- ordered W$_{0.5}$Mo$_{0.5}$Pt (Cmmm): SevenNet-l3i5 (machine-learned potential) bulk modulus 286 GPa
- HfTi$_{2}$Zn$_{3}$ (P4/mmm): HSE06 lowest optical phonon at the zone centre (negative if imaginary) 100.3 cm⁻¹
- HfSiO$_{4}$ (I4$_{1}$/amd), -1.5% uniaxial strain parallel to [110]: PET-OMAD-S (machine-learned potential) volume 10.7 Å³/atom; vs experiment: unstrained HfSiO4 (I41/amd): volume 10.73 Å³/atom (diffraction)
- HoSCl (Pmmn), +1.5% uniaxial deformation along [001], cell otherwise fixed: rev-vdW-DF2 (remark: doubtful) energy relative to the unstrained cell 0.143 meV/atom
- KCuBi2O2Se2 (P-4m2), on the lattice of AgCuBi2O2Se2: r²SCAN mean electron effective mass 0.23 m_e
- Hf$_{2}$FeCoNi$_{2}$GaAl (Pmm2): r²SCAN net magnetic moment 0.37 μB/atom
- C$_{13}$P$_{2}$ (R$\bar{3}$m): r²SCAN volume 7.1 Å³/atom
- Cs$_{2}$NaVI$_{6}$ (P$\bar{3}$m1), [1$\bar{1}$00]–[0001] shear strain: +1.5%: HSE06 largest spin moment on one atom 1.996 μB
- NbW$_{3}$Ni$_{4}$Ge$_{4}$ (Pm): PBEsol volume 13.4 Å³/atom
- GeSi$_{10}$C$_{5}$ (P3m1), at 4 GPa: HSE06 calculated band gap 0.00 eV
- C2Cl6Br5SeTa (Cmc21): LDA (remark: doubtful: it includes the strain energy of another functional's geometry) formation energy -0.56 eV/atom
- C$_{12}$H$_{12}$N$_{2}$Te$_{2}$ (P$\bar{1}$), +1.5% uniaxial strain parallel to [001]: r²SCAN+rVV10 volume 11.3 Å³/atom; vs experiment: unstrained C12H12N2Te2 (P-1): volume 11.63 Å³/atom (93 K, diffraction)
- Mn3ZnGe2 (P6/mmm): WC net magnetic moment 0.75 μB/atom
- Ag$_{3}$Cu$_{3}$Ga$_{2}$ (Pmmm): BEEF-vdW volume 15.7 Å³/atom
- C$_{5}$FeO$_{5}$ (C2/c), at 2 GPa: optB86b-vdW mean electron effective mass 4.00 m_e
- Mg$_{2}$Ga$_{2}$O$_{5}$ (P6$_{3}$/mmc), in the unit cell of Mg$_{2}$In$_{2}$O$_{5}$: SCAN calculated smallest direct gap 1.862 eV
- Ge$_{7}$C (P$\bar{4}$3m), -1.6% equibiaxial strain in (111): TPSS density of states within about 0.2 eV of the Fermi level 0.079 states/eV per atom
- ordered Hf$_{0.75}$Zr$_{0.25}$Sb$_{0.5}$As$_{0.5}$ (P3m1): PBEsol volume 21.3 Å³/atom
- orthorhombic GeS (Pnma), [010]–[001] shear strain: +1.8%: LDA calculated band gap 0.94 eV; vs experiment: unstrained GeS (Pnma): band gap 1.8 eV (300 K)
- ordered Cs$_{0.5}$K$_{0.5}$PbAs (P3m1): PET-OMat-S+D3(BJ) (machine-learned potential) elastic constant C44 15.31 GPa, Poisson's ratio (Hill average) 0.268, longitudinal speed of sound in a polycrystal 2.601 km/s, transverse speed of sound in a polycrystal 1.466 km/s, elastic Debye temperature 148.6 K
- FeNi7 (P-6m2): MACE-MPA-0 (machine-learned potential) volume 11.0 Å³/atom
- CdZn$_{5}$S$_{6}$ (R3): HSE06 volume 20.8 Å³/atom
- TiNi2Al (Fm-3m), -1.6% biaxial strain in the (001) plane: MEAM (force field) energy relative to the unstrained cell 2.719 meV/atom, mean in-plane stress, positive in tension -2.800 GPa
- Ca$_{2}$FeRh$_{3}$ (R$\bar{3}$m): PBEsol (remark: not the ground state) formation energy -0.26 eV/atom